Calculated properties

Crystal, Symmetry, measured, Theory, Cell volume per atom [Å³ per atom]
Ca2Fe2O5, No. 46, Ca2Fe2O5 (Pnma): volume 12.40 Å³/atom (diffraction), r²SCAN, 12.3
CsCl-type ScCu, -, volume 17.26 Å³/atom (diffraction), r²SCAN, 16.9
Al3SbP2, Cc, -, r2SCAN+rVV10, 22.9
MgZn5BeAl10GeO24, No. 8, -, r²SCAN, 9.3
CaWO4, I41/a, volume 13.03 Å³/atom (diffraction), r²SCAN, 13.0
AlOF, No. 62, -, r2SCAN+rVV10, 10.2
CsDyTe2, No. 166, -, HSE06, 39.6
Al31Bi2Sb15As16, P1, -, HSEsol, 25.8
Li2ZnSe2, No. 31, -, r2SCAN+rVV10, 20.0
BaNi3O7, R-3, -, r2SCAN+U, 13.0
SmScSeS2, No. 33, -, r²SCAN, 22.8
Ti13C12Bi, P3m1, -, GGA-PBEsol, 10.7